First-principles data

Compound & Symmetry & System & Functional & Remark & Result & lab value \\
\hline
Mg3BN3 & P4/mmm & - & PBEsol & doubtful & lattice thermal conductivity parallel to c (300 K) 10.95 W/m·K & - \\
Mg2NiAg & P4/mmm & - & r²SCAN & - & formation energy -0.13 eV per atom & - \\
Ti2W2CN & I-4m2 & - & SevenNet-l3i5 (machine-learned potential) & without LO-TO splitting & highest-frequency Γ mode without LO–TO splitting 673 cm^-1 & - \\
Ta5TiC3 & P3m1 & - & PBEsol & - & average volume per atom 13.5 A^3/atom & - \\
Li2AgSn & F-43m & - & PBEsol & - & average volume per atom 17.0 A^3/atom & volume = 17.58 Å³/atom (diffraction) \\
TaRh & P4/mmm & - & PBEsol & - & formation energy -0.48 eV per atom & - \\
TiNb2Mo & F-43m & - & PBEsol & - & λe-ph 1.294; conduction-electron mean free path at 300 K 2.176 nm & TiNb2Mo (alloy, Im-3m): electron–phonon coupling constant = 0.55 (by McMillan's formula, McMillan formula from Tc and Debye temperature) \\
BeCu2Cl4 & I-42m & 4 GPa & HSE03 & - & theoretical Eg (direct) 3.899 eV & - \\
tetragonal ZrOS & P4/nmm & - & PET-OMAD-S (machine-learned potential) & - & bulk elastic modulus 176 GPa & - \\
FeB & Cmcm & under +2.25% shear between [100] and [001] & HSE06 & doubtful: the cell isn't fully relaxed; without LO-TO splitting & highest-frequency Γ mode without LO–TO splitting 856 cm^-1 & - \\
Sc2Ni3Rh3B4 & Cmmm & - & optB88-vdW & - & average volume per atom 11.7 A^3/atom & - \\
SiTe2 & Ibam & - & r2SCAN+D3(BJ) & doubtful: two programs disagree under rev-vdW-DF2 & unit cell dimension b 9.545 Å & - \\
K2TlCl3 & Immm & (100) plane strained biaxially by +0.5% & LDA & without LO-TO splitting & highest-frequency Γ mode without LO–TO splitting 164 cm^-1 & - \\
TaRu3Co2 & P-6m2 & - & r²SCAN & - & magnetic moment per atom 0.69 μ_B/atom & - \\
Hf2N & Pnnm & - & PBEsol & - & room-temperature resistivity 28.0 μΩ cm & - \\
stannite Ag2ZnSiS4 & - & - & optPBE-vdW & - & hole effective mass (harmonic mean over directions) 1.098 m_e & - \\
Tl3OI & Pm-3m & - & SevenNet-0 (machine-learned potential) & - & average volume per atom 28.9 A^3/atom & - \\
PbCl2 & P21/m & - & HSE06 & - & theoretical Eg 4.34 eV & PbCl2 (Pnma): band gap = 4.86 eV (probably a direct gap, at an unstated temperature, from optical spectra, on microcrystals embedded in NaCl) \\
AgSn5 & Cmmm & - & PBEsol & - & formation energy 0.03 eV per atom & - \\
δ-GaSe & - & uniaxially strained by +2% along [1-100] & PET-OMat-S+D3(BJ) (machine-learned potential) & - & E_strain 2.486 meV/atom; uniaxial stress (tension positive) 1.613 GPa & - \\
W3Si2Ge4 & C2 & - & HSE06 & - & average volume per atom 14.4 A^3/atom & - \\
ordered BeZnS0.5Te1.5 & Pmm2 & - & PET-MAD-S 1.6 (machine-learned potential) & - & bulk elastic modulus 57 GPa & - \\
RhCu2 & Fd-3m & - & LDA & doubtful: the run may have ended in a false, metastable or unconverged electronic or spin state & electronic DOS in a window of about ±0.2 eV centered on the Fermi energy 1.484 states/eV per atom; maximum local spin moment 0.006 μ_B & - \\
Nb4VRu & P4/mmm & - & HSE12s & - & theoretical Eg 0.00 eV & - \\
In2B2As3Sb & Cm & - & PET-OMAD-S (machine-learned potential) & - & G_Hill 33.29 GPa; Hill-averaged Young's modulus 86.98 GPa; ν_VRH 0.306; hardness (Vickers, empirical estimate) 5.027 GPa; polycrystalline longitudinal sound velocity 4.487 km/s; shear sound speed (polycrystalline) 2.371 km/s & - \\
Sb2ZrO5 & Cmc21 & - & r²SCAN & - & static dielectric constant 16.0 & - \\
Cs2SrZn2Se4 & C2/m & - & PET-OMAD-S+D3(BJ) (machine-learned potential) & - & G_Hill 21.40 GPa; Hill-averaged Young's modulus 51.95 GPa; ν_VRH 0.214; polycrystalline longitudinal sound velocity 3.353 km/s; shear sound speed (polycrystalline) 2.022 km/s; Debye temperature from elastic constants 218.7 K & - \\
Ca3AuN & Pm-3m & +1.2% uniaxial strain along [001] & r2SCAN+SOC & - & theoretical Eg 0.00 eV & - \\
NaScS2O8 & P-3m1 & - & TASK & - & theoretical Eg 5.35 eV & - \\
Ti6VMoC4 & R3m & - & r²SCAN & - & average volume per atom 12.7 A^3/atom & - \\
TiMo2AlC2 MAX phase & - & - & r²SCAN & - & phonon-limited basal-plane resistivity at 300 K 44.45 μΩ cm; phonon resistivity ρph parallel to c at T = 300 K 101.5 μΩ cm; λe-ph 0.581; conduction-electron mean free path at 300 K 3.172 nm & - \\
ordered In0.6Ga0.4As & R3m & under biaxial strain of +3% in the (0001) plane, other dimensions fixed & LDA & - & E_strain 20.11 meV/atom; mean in-plane normal stress in the tension-positive convention 3.931 GPa & - \\